First-principles data

With PBEsol, we obtain for trigonal ZnBeO2 [P3m1] (biaxially strained by +0.75% in the (0001) plane) a mean electronic dielectric constant ε_∞ of 3.909, a long-wavelength refractive index n_∞ averaged over polarisation directions of 1.977 and a birefringence (n_e − n_o) of 0.045. With r²SCAN+D3(BJ)-ATM, we obtain for Au2IBr [I41md] a mean electronic dielectric constant ε_∞ of 5.083 and a long-wavelength refractive index n_∞ averaged over polarisation directions of 2.255. With r2SCAN, we obtain for Na2FBr [R-3m] a mean electronic dielectric constant ε_∞ of 2.413. Measurements on unstrained CdS (hawleyite, F-43m) find a refractive index of 2.5 (at 589 nm). Measurements on unstrained CdS (zincblende, F-43m) find an electronic permittivity of 5.27. Calculations on zinc-blende cadmium sulphide [F-43m] (under biaxial strain of -1.5% in the (001) plane, other dimensions fixed) with PBE (remark: doubtful) yield a mean electronic dielectric constant ε_∞ of 6.186 and a long-wavelength refractive index n_∞ averaged over polarisation directions of 2.487. In the lab, unstrained ZnSe (F-43m) shows an electronic permittivity of 6.2 and a refractive index of 2.41 (infrared). With PBE, we obtain for ZnSe (zinc(II) selenide) (under biaxial strain of +3% in the (111) plane, other dimensions fixed) (remark: doubtful) a mean electronic dielectric constant ε_∞ of 7.708 and a long-wavelength refractive index n_∞ averaged over polarisation directions of 2.776. Calculations on tetragonal Li2TiSiO5 (lithium titanium silicate) [P4/nmm] (biaxially strained by +1.5% in the (001) plane) with PBEsol yield a mean electronic dielectric constant ε_∞ of 3.645, a long-wavelength refractive index n_∞ averaged over polarisation directions of 1.909 and a birefringence (n_e − n_o) of -0.057. With PBEsol, we obtain for trigonal InBN2 [P3m1] (remark: doubtful) a mean electronic dielectric constant ε_∞ of 8.168. In the lab, LiF (Fm-3m) shows an electronic permittivity of 1.93 (290 K) and a refractive index of 1.39 (average index). Calculations on LiF [Fm-3m] with PBEsol yield a mean electronic dielectric constant ε_∞ of 2.083, a long-wavelength refractive index n_∞ averaged over polarisation directions of 1.443 and a birefringence (n_e − n_o) of 0.000. Calculations on tetragonal TiPbO2Se [P4mm] with PBEsol (remark: doubtful) yield a mean electronic dielectric constant ε_∞ of 9.892 and a long-wavelength refractive index n_∞ averaged over polarisation directions of 3.145. In the lab, unstrained Se (P3121) shows an electronic permittivity of 6.6 (in the basal plane, crystalline, infrared). With PBE+D3(BJ), we obtain for trigonal Se (selenium) [P3_121] (biaxially strained by +3% in the (0001) plane) (remark: doubtful) a mean electronic dielectric constant ε_∞ of 16.66. With PBE, we obtain for trigonal AlScYN3 [P3m1] a mean electronic dielectric constant ε_∞ of 9.447, a long-wavelength refractive index n_∞ averaged over polarisation directions of 3.074 and a lowest zone-centre optic mode frequency (negative when imaginary) of 141.5 cm^-1. Calculations on InAl2B2N5 [R3m] with PBEsol (remark: doubtful) yield a mean electronic dielectric constant ε_∞ of 5.824 and a long-wavelength refractive index n_∞ averaged over polarisation directions of 2.413. With PBE, we obtain for cubic InSrLi3Te4 [P-43m] (remark: doubtful) a mean electronic dielectric constant ε_∞ of 5.802 and a long-wavelength refractive index n_∞ averaged over polarisation directions of 2.409. With r²SCAN+D4, we obtain for trigonal ordered Cd0.25Zn0.75S0.5Se0.5 [P3m1] (remark: doubtful) a mean electronic dielectric constant ε_∞ of 6.012. Calculations on orthorhombic ordered AlP0.25As0.5Sb0.25 [Pmm2] with PBEsol (remark: doubtful) yield a mean electronic dielectric constant ε_∞ of 10.12 and a long-wavelength refractive index n_∞ averaged over polarisation directions of 3.180. With PBEsol, we obtain for tetragonal ordered RbCl0.5Br0.5 [P4/mmm] (under biaxial strain of +3% in the (001) plane, other dimensions fixed) a mean electronic dielectric constant ε_∞ of 2.673, a long-wavelength refractive index n_∞ averaged over polarisation directions of 1.635 and a birefringence (n_e − n_o) of -0.009. With PBE, we obtain for BaSrZr2O6 [Imm2] a mean electronic dielectric constant ε_∞ of 4.744 and a long-wavelength refractive index n_∞ averaged over polarisation directions of 2.178. Calculations on rhombohedral CaCN2 (calcium cyanamide) [R-3m] with PBEsol yield a mean electronic dielectric constant ε_∞ of 3.387, a long-wavelength refractive index n_∞ averaged over polarisation directions of 1.840 and a birefringence (n_e − n_o) of 0.503. Calculations on monoclinic AlGa6N7 [C2/m] with PBE (remark: doubtful) yield a mean electronic dielectric constant ε_∞ of 7.964 and a long-wavelength refractive index n_∞ averaged over polarisation directions of 2.822. With PBEsol, we obtain for orthorhombic AuK2As [Cmcm] (biaxially strained by +1% in the (001) plane) (remark: doubtful) a mean electronic dielectric constant ε_∞ of 7.748 and a long-wavelength refractive index n_∞ averaged over polarisation directions of 2.784. With PBE+D3(BJ), we obtain for tetragonal Na3Cl2F [I4/mmm] a mean electronic dielectric constant ε_∞ of 2.339, a long-wavelength refractive index n_∞ averaged over polarisation directions of 1.529 and a birefringence (n_e − n_o) of -0.020. Experimentally, ZnTe (F-43m) has an electronic permittivity of 7.28. With PBEsol, we obtain for hexagonal zinc telluride [P6_3mc] (remark: doubtful) a mean electronic dielectric constant ε_∞ of 8.776. With PBEsol, we obtain for trigonal ordered In0.5Al0.5N [P3m1] (+1.5% axial strain in the [0001] direction) (remark: doubtful) a mean electronic dielectric constant ε_∞ of 6.652. As measured, In2O3 (Ia-3) has an electronic permittivity of 4.5 and a refractive index of 1.95 (at 1250 nm). With PBE, we obtain for trigonal In2O3 (indium(III) oxide) [P-3m1] (remark: doubtful) a mean electronic dielectric constant ε_∞ of 5.848 and a long-wavelength refractive index n_∞ averaged over polarisation directions of 2.418.